Simulation summary

With hybrid DFT (HSE06), we obtain for Hg3MoO6 (R-3) a calculated Eg (direct) of 1.46 eV.
Calculations on La2O2(CN2) (C2/m) with DFT (r2SCAN) yield a calculated Eg (direct) of 3.82 eV.
With hybrid DFT (HSE06), we obtain for layered perovskite NaLaTiO4 a calculated Eg (direct) of 4.37 eV.
Calculations on Pb2WO5 (C2/m) with hybrid DFT (HSE06) yield a calculated Eg (direct) of 4.29 eV. When Pb2WO5 (C2/c) is measured, the band gap is 3.4 eV (powder, UV/Vis reflectance edge).
Calculations on K4Li2BiSb (Amm2) with HSE06+D3 yield a calculated Eg (direct) of 1.49 eV, a mass density of 3.13 g/cm^3 and a formation energy ΔEcp relative to the most competing phases of 61 meV atom⁻¹.
Calculations on KAuS2 (P4/mbm) with hybrid DFT (HSE06) yield a calculated Eg (direct) of 2.36 eV.
With hybrid DFT (HSE06), we obtain for Sm3ReO8 (P21/c) (remark: 4f levels left out) a calculated Eg (direct) of 3.10 eV.
Calculations on NaCa5TaO8 (Immm) with DFT (r2SCAN) yield a calculated Eg (direct) of 4.42 eV.
With hybrid DFT (HSE06), we obtain for CaCN2 (R-3m) a calculated Eg (direct) of 5.59 eV, a mass density of 2.28 g/cm^3 and a formation energy ΔEcp relative to the most competing phases of -430 meV atom⁻¹. In the lab, it shows a density of 2.29 g/cm³ (hexagonal, 298 K).
With hybrid DFT (HSE06), we obtain for PtBe5 (F-43m) a calculated Eg (direct) of 1.08 eV.
With hybrid DFT (HSE06), we obtain for descloizite (PbZnVO4(OH)) a calculated Eg (direct) of 4.12 eV.
With hybrid DFT (HSE06), we obtain for PbAl2O4 (Ama2) a calculated Eg (direct) of 4.98 eV.
With hybrid DFT (HSE06), we obtain for PbSnI4 (C2/m) a calculated Eg (direct) of 2.59 eV.
With hybrid DFT (HSE06), we obtain for ThCu2P2 (P-3m1) a calculated Eg (direct) of 0.96 eV.
With hybrid DFT (HSE06), we obtain for CsLi4Pb2Cl13 (P-1) a calculated Eg (direct) of 2.45 eV.
With hybrid DFT (HSE06), we obtain for Cu2Si2S5 (C2) a calculated Eg (direct) of 3.37 eV.